At the hybrid DFT (HSE06) level, orthorhombic Na3Sr2CaSb2Bi (Amm2) (remark: doubtful: it includes the strain energy of another functional's geometry) shows an enthalpy of formation of -0.89 eV per atom.
At the PET-OMat-S (machine-learned potential) level, fluorite-type PtGa2 (Fm-3m) shows an atomic volume of 18.2 Å³/atom. Experimentally, it has a volume of 17.21 Å³/atom (diffraction).
At the HSEsol level, the neutral V(Pd) defect (site 3 of 4) in tetragonal PtPd9Zn2 (P4/mmm) (48-atom cell) shows an electronic density of states near the Fermi level (within about 0.4 eV) of 0.757 states/eV per atom.
At the rev-vdW-DF2 level, tetragonal Hf4MnRh3 (P4/mmm) shows an electronic density of states near the Fermi level (within about 0.4 eV) of 0.692 states/eV per atom.
According to PET-OMat-S (machine-learned potential), the (10-10) hexagonal Mg3CuAl3Ge2 surface (P-62m) (17.4 Å film) has a specific surface energy of 0.77 J m-2.
According to hybrid DFT (HSE06), monoclinic Mg2Ga10B3N3P12 (Cm) (far pair) (remark: doubtful) has a total magnetic moment per cell of 0.000 Bohr magnetons.
At the DFT (LDA) level, hexagonal Mg2NiTe3 (P6322) (remark: not the ground state; doubtful: it includes the strain energy of another functional's geometry) shows an energy relative to the composition-weighted average of MgTe and NiTe in their P63/mmc forms of 210.9 meV/atom.
At the DFT (PBEsol) level, the neutral N(i) defect in tetragonal Ca2Au3InAl4 (P-4m2) (30-atom cell, from the pure elements) shows a formation energy E_f of -0.41 eV.
At the rev-vdW-DF2 level, a two-dimensional structure of orthorhombic thallium(I) fluoride (Pbcm) (1 layer) shows a cleavage energy of 0.23 J m-2.
At the MACE-MPA-0 (machine-learned potential) level, monoclinic Au3Al3SeS5 (Cm) shows an incompressibility of 78 GPa.
According to DFT (r2SCAN), La2AgAuSi2 (C2/m) has an incompressibility of 87 GPa.
At the r2SCAN-L level, Si substituting for Ga (next to 1 As and 3 Sb) in Ga2AsSb (Pmn21) (1 in 16) (remark: doubtful: it includes the strain energy of another functional's geometry) shows a substitution energy of 1.46 eV.
At the MACE-MPA-0 (machine-learned potential) level, trigonal InGeGaTe3 (P3m1) shows an atomic volume of 28.1 Å³/atom.
According to DFT (r2SCAN), the (10-10) hexagonal TiPd2In surface (P63/mmc) (11.4 Å film) has a vacuum work function of 4.47 eV.
At the optB88-vdW level, the (11-20) rhombohedral BaSrNCl surface (R3m) (3.9 Å film) shows an electron affinity of 1.84 eV.
According to hybrid DFT (HSE06), the Si(Ge) defect in orthorhombic MnFeGe (Pnma) (12.5% Si) has an electronic density of states near the Fermi level (within about 0.4 eV) of 0.281 states/eV per atom, a spin polarization ratio near the Fermi energy of -0.16 %, a total magnetic moment per cell of 44.48 Bohr magnetons and a largest local spin magnetic moment μ_spin of 3.607 Bohr magnetons.